Computed values

At the r²SCAN level, LaMgAlS4 (Imma) shows a formation enthalpy of -1.67 eV atom⁻¹. According to r²SCAN, Y3AlPo6 (Cmc21) has a total magnetic moment per atom of 0.00 μB per atom. At the r²SCAN level, Mg<sub>8</sub>Ti<sub>4</sub>O<sub>7</sub>N<sub>5</sub> (#12) shows a total magnetic moment per atom of 0.00 μB per atom. According to Boltzmann equation in r2SCAN, BaBi<sub>2</sub>Si<sub>3</sub>O<sub>9</sub>(TeO<sub>3</sub>) (#198) (temperature: 300) has an average lattice thermal conductivity at 300 K from the Boltzmann transport equation with r2SCAN of 1.64 W/m·K, a lowest principal lattice thermal conductivity at 300 K from the phonon Boltzmann equation with r2SCAN force constants of 1.64 W/m·K, a r2SCAN Boltzmann-transport lattice thermal conductivity anisotropy (highest/lowest direction) at 300 K of 1.00, an average frequency-normalised phonon broadening at 300 K at the r2SCAN level of 3.1 % and a fraction of the phonon thermal conductivity carried by interband tunneling at 300 K (r2SCAN BTE) of 30.01 %. According to perturbation theory (r2SCAN), SnAs<sub>2</sub> (#55) (temperature: 900, bands: hse06, carriers: electrons, doping: 19) has an AMSET input high-frequency relative permittivity of 14.4. According to r2SCANh, antifluorite magnesium stannide (#225) has a calculated min. direct gap of 2.41 eV and a theoretical density of 3.62 g/cm3. Experimentally, it has a smallest direct gap of 1.2 eV and a density of 3.592 g/cm³. According to r²SCAN, lanthanum bromide (LaBr<sub>3</sub>) (#148) (no spin) has an atomic volume of 43.4 Å3/atom. Experimentally, LaBr3 (P63/m) has a volume of 30.98 Å³/atom (diffraction). According to r²SCAN, LaSbSiO<sub>6</sub> (#149) (temperature: 300) has a lattice contribution to the thermal conductivity at 300 K, maximized over direction (Boltzmann equation, r2SCAN functional) of 9.65 W/m·K, an average lattice thermal conductivity κ<sub>L</sub> at 300 K without isotope scattering (Boltzmann transport equation, r2SCAN) of 9.00 W/m·K, a proportion of heat-carrying phonon scattering due to four-phonon interactions in an r2SCAN BTE calculation at 300 K of 3.9 %, a cutoff MFP giving half of the total lattice thermal conductivity at 300 K by the BTE with the r2SCAN meta-GGA of 30.2 nm, a r2SCAN phonon thermal conductivity in the a direction at 300 K from Boltzmann transport theory of 9.65 W/m·K and a phonon thermal conductivity along b at 300 K from r²SCAN Boltzmann transport calculations of 9.65 W/m·K. According to r2SCAN+rVV10, Ag<sub>2</sub>Ru<sub>3</sub>Te<sub>6</sub>S (#31) has an atomic volume of 22.1 Å3/atom. At the Boltzmann equation in PET-MAD, on a structure that the potential relaxed and DFT didn't level, RhSbTe (#198) (temperature: 300) shows a mean LTC at 300 K (phonon Boltzmann equation, machine-learned force field) of 17.70 W/m·K, a maximum directional lattice thermal conductivity κ<sub>lat</sub> at T = 300 K (BTE with MLIP force constants) of 17.70 W/m·K, a κ<sub>L</sub> along the lowest-κ direction at 300 K (MLIP, BTE) of 17.70 W/m·K, an anisotropy factor κ<sub>lat</sub>(max)/κ<sub>lat</sub>(min) at T = 300 K from the BTE with MLIP force constants of 1.00, a MLIP-BTE average κ<sub>lat</sub> at 300 K with no isotope scattering of 18.58 W/m·K and a mean frequency-normalised phonon linewidth at 300 K from MLIP-based Boltzmann transport of 0.24 %. According to r2SCAN+rVV10, CoIrSe<sub>3</sub> (#14) has a bulk elastic modulus of 141 GPa. At the HSE06 with spin-orbit coupling where it matters, at 300 K level, Zr<sub>2</sub>Se<sub>5</sub>S (#6) (carriers: electrons) shows a density of states effective mass for electrons m<sub>de</sub> with the HSE06 hybrid functional of 1.06 m_0. At the r²SCAN level, KNaCu<sub>6</sub>S<sub>4</sub> (#166) shows a bulk elastic modulus of 22 GPa. According to Boltzmann equation in PBEsol, Hg2Ni3TeO8 (P4332) (temperature: 300) (remark: without scattering by electrons or spins) has a PBEsol-BTE ⟨κ<sub>lat</sub>⟩ at 300 K of 1.10 W/m·K, a lattice thermal conductivity along the least conductive direction at 300 K (BTE, PBEsol) of 1.10 W/m·K and a PBEsol-BTE phonon thermal conductivity anisotropy factor (maximum/minimum) at T = 300 K of 1.00. At the r2SCAN+rVV10 level, CsGe (#15) shows a theoretical density of 4.34 g/cm3, a decomposition energy (negative if stable) of 10 meV atom⁻¹ and a cohesion energy of 2.75 eV atom⁻¹. In experiments on CsGe (cubic, P-43n), the density is 4.28 g/cm³. According to r²SCAN, the ZnTaO<sub>3</sub> (10-1) surface (#2) has a γ<sub>surf</sub> of 0.62 J/m^2.